Calculated properties

At the r2SCAN+rVV10 level, tetragonal RuSn₂ (space group I4/mcm) shows a volume per atom of 19.3 Å^3/atom. In experiments on it, the volume is 19.37 Å³/atom (diffraction).